Formula	Space group	Case	experiment	Theory	Remark	Result
hexagonal titanium chromium antimonide (TiCrSb)	P-62m	-	-	rev-vdW-DF2	-	DOS near EF (about ±0.2 eV) 0.955 states/eV per atom; spin polarization around the Fermi energy -15.63 %; largest local magnetic moment (spin contribution) 2.229 μB
tetragonal barium titanium tin oxide (Ba3Ti2SnO9)	P4/mmm	external pressure of 4 GPa	-	GGA-PBEsol	doubtful	hole effective mass (harmonic mean over directions) 1.339 m₀
Mo2Te3S	-	nanosheet, +4.8% in-plane biaxial strain	-	GGA-PBEsol	-	strain energy 52.49 meV per atom; average in-plane stress σ2D (+ tensile, − compressive) 4.886 N/m
Mg3HgSe2Te2	Pmmm	-	-	r²SCAN	-	theoretical VBM–CBM gap 0.00 eV
cubic Ni-Cu-In compound Ni2CuIn	F-43m	-	-	GGA-PBEsol	-	DOS near EF (about ±0.2 eV) 0.583 states/eV per atom; average Fermi velocity 5.726 10⁵ m/s
Li6O2ClI	P4/mmm	-	-	MACE-MPA-0 (machine-learned potential)	-	elastic stiffness c44 35.46 GPa
orthorhombic Sr-Ca-Ni-Zn compound SrCaNi5Zn5	Cmm2	under uniaxial strain of +1.5% in the [100] direction	-	GGA-PBE	-	lattice parameter a 5.399 angstrom; cell length b 9.044 angstrom; cell length c 7.930 angstrom; ρ_calc 6.415 g/cm3; mean NN distance 2.577 angstrom; shortest Zn nearest-neighbour distance 2.464 angstrom
trigonal cadmium zinc sulfide (CdZn3S4)	P3m1	-	Cd0.25Zn0.75S (alloy, P63mc): band gap = 3.2 eV (film, optical absorption)	GGA-PBE	-	theoretical direct gap Eg,dir 1.655 eV
hcp ruthenium	P63/mmc	-1% equibiaxial strain in (0001)	-	GFN1-xTB (tight binding)	-	strain energy 4.167 meV per atom; average in-plane stress (σxx + σyy)/2 (tensile > 0) -5.091 GPa
tetragonal HgIn2Se4 (mercury indium selenide)	I-4	+0.75% equibiaxial strain in (001)	unstrained HgIn2Se4 (defect chalcopyrite, I-4): a = 5.764, c = 11.8 Å (298 K), density = 6.3 g/cm³	GGA-PBE	-	lattice parameter a 6.063 angstrom; cell length c 11.71 angstrom; ρ_calc 5.753 g/cm3; mean NN distance 2.655 angstrom; shortest In nearest-neighbour distance 2.644 angstrom; longest In–neighbour distance in the first coordination sphere 2.644 angstrom
trigonal cesium lithium sulfide (CsLi3S2)	P-3m1	-1% equibiaxial strain in (0001)	-	GGA-PBE	-	mean atomic volume 33.3 Å^3/atom
orthorhombic GeSi2O6	C222	external pressure of 9 GPa	-	LDA	-	mean atomic volume 13.0 Å^3/atom
hexagonal zirconium tungsten carbide (ZrWC2)	P-6m2	+1% equibiaxial strain in (0001)	-	GGA-PBEsol	-	εzz (z normal to the (0001) plane) -0.354 %
monoclinic Fe3Se4 (triiron tetraselenide)	C2/m	+0.8% equibiaxial strain in (010)	Fe3Se4 (C2/m): b = 3.53 Å (diffraction, on the paper's own axes); unstrained Fe3Se4 (monoclinic, pseudo NiAs type, C2/m): density = 6.52 g/cm³ (powder, 293 K, X-ray density from cell, neutron diffraction)	GGA-PBEsol	-	lattice parameter a 11.98 angstrom; cell length b 3.395 angstrom; cell length c 5.991 angstrom; ρ_calc 7.378 g/cm3; mean NN distance 2.363 angstrom; shortest Se nearest-neighbour distance 2.343 angstrom
trigonal Zn2SSe	P3m1	external pressure of 2 GPa	-	GGA-PBEsol	-	lattice parameter a 3.845 angstrom; cell length c 6.328 angstrom; ρ_calc 4.955 g/cm3; mean NN distance 2.331 angstrom; shortest Zn nearest-neighbour distance 2.300 angstrom; longest Zn–neighbour distance in the first coordination sphere 2.424 angstrom
cubic sodium silver chloride (NaAg3Cl4)	P-43m	-	-	GGA-PBE	-	average electron effective mass 0.38 m₀
tetragonal Cu2ZnSnS4 (CZTS)	I-4	+2% equibiaxial strain in (001)	-	PBE+D3(BJ)	doubtful: the gap is so narrow that the bands may be crossed or inverted	theoretical VBM–CBM gap 0.12 eV
BaTi3O6	P4/mmm	-	-	GGA-PBEsol	-	DOS near EF (about ±0.2 eV) 0.435 states/eV per atom; spin polarization around the Fermi energy 62.64 %
rhombohedral calcium hafnium hydride (CaHfH6)	R-3m	-	-	GGA-PBEsol	-	DOS near EF (about ±0.2 eV) 0.053 states/eV per atom
monoclinic In4AsP3	Cc	-	-	PBE0	-	theoretical VBM–CBM gap 1.68 eV
InTe (indium monotelluride)	-	nanosheet	-	LDA	-	theoretical direct gap Eg,dir 1.720 eV
trigonal tantalum chromium aluminum carbide (TaCrAlC)	P-3m1	external pressure of 15 GPa	-	r²SCAN	-	DOS near EF (about ±0.2 eV) 0.333 states/eV per atom
NiSi	Fm-3m	-	-	GGA-PBE	doubtful: it includes the strain energy of another functional's geometry	energy difference ΔE with respect to the Pnma phase 518.5 meV per atom
rhombohedral sodium lithium bismuth oxide (NaLiBi2O6)	R3	-	-	HSE06@PBE	-	theoretical VBM–CBM gap 1.40 eV
Ni2CuIn3	Cmmm	-	-	LDA	-	DOS near EF (about ±0.2 eV) 0.414 states/eV per atom
AlN	F-43m	-	-	RPBE	doubtful	hole effective mass (harmonic mean over directions) 0.664 m₀
rhombohedral In2TeSe	R3m	-	-	LDA	-	formation energy per atom -0.39 eV per atom
Au2CuInSn	P3m1	-	-	PET-OMAD-S (machine-learned potential)	-	arithmetic mean of the Voigt and Reuss shear moduli 14.17 GPa; modulus of elasticity (Hill average) 40.41 GPa; elastic stiffness c11 118.6 GPa; elastic stiffness c12 93.23 GPa; elastic stiffness c13 63.92 GPa; elastic stiffness c33 136.6 GPa
L12 TiNi3	Pm-3m	-	-	SevenNet-0 (machine-learned potential)	-	aggregate compressional wave velocity VP 5.956 km/s; vt (polycrystal) 2.734 km/s; Debye characteristic temperature from elastic data 403.6 K
rock-salt titanium carbide	Fm-3m	-	C44 = 175 GPa (cubic, single crystal, 298 K), Poisson's ratio = 0.182 (rock salt), longitudinal speed of sound = 10.09 km/s (ceramic, 96% dense, pulse-echo ultrasonic), transverse speed of sound = 6.1 km/s (ceramic, 96% dense, pulse-echo ultrasonic), Debye temperature = 841 K	GGA-PBEsol	-	elastic stiffness c44 169.9 GPa; ν (Hill average) 0.218; aggregate compressional wave velocity VP 10.19 km/s; vt (polycrystal) 6.121 km/s; Debye characteristic temperature from elastic data 938.2 K
rhombohedral GeSb2Te4 (GST124)	R-3m	under uniaxial strain of -1% in the [1-100] direction	-	SevenNet-l3i5 (machine-learned potential)	-	strain energy 0.225 meV per atom; uniaxial stress σ (positive in tension) -0.262 GPa
rhombohedral indium gallium antimonide (In3Ga2Sb5)	R3m	-	-	MACE-MPA-0 (machine-learned potential)	-	elastic stiffness c44 17.27 GPa; ν (Hill average) 0.302; HV (empirical estimate) 3.018 GPa; aggregate compressional wave velocity VP 3.614 km/s; vt (polycrystal) 1.924 km/s; Debye characteristic temperature from elastic data 198.3 K